First-principles data

## SiH (space group P-3m1, trigonal)
r²SCAN+D3(BJ) results
volume per atom: 16 A^3/atom
observed: volume = 17.15 Å³/atom (diffraction)

## VNiF (space group R3m, rhombohedral)
PET-OMAD-S (machine-learned potential) results
volume per atom: 11 A^3/atom

## PdPtSbBi (space group P3m1, trigonal), (11-20) slab, 4.2 Å thin film
BLYP results
N(E) within ~0.2 eV of E_F: 0.510 states/eV per atom

## GaAlTe2 (space group P3m1), sheet, 1 layer
MS2 results
remark: doubtful
electron affinity: 3.3 eV

## Sr2MgB2O6 (space group C2/m, monoclinic), (100) slab, 7.9 Å thin film
PBE0@PBE results
IP: 6.2 eV

## alpha-TiBr3, neutral Ti antisite on the Br site, supercell size: 32 atoms
r²SCAN results
remark: doubtful: the average over energy may be far from the value at the Fermi level itself, and can even change the other way
N(E) within ~0.4 eV of E_F: 0.312 states/eV per atom

## Mo2CuAl5 (space group P4/mmm, tetragonal), neutral B interstitial, supercell size: 32 atoms
GGA-PBEsol results
max. displacement of host atoms: 0.148 angstrom

## Sn2ZrGeSi4O16 (space group Fmmm, orthorhombic)
r²SCAN results
calculated band-gap energy: 3.2 eV